DFT results

With HISS+SOC, we obtain for tetragonal Sr₂CuInO₃Se [P4/nmm, No. 129] a theoretical E_gap of 2.2 eV. Experimentally, it has a band gap of 1.88 eV (powder, diffuse reflectance).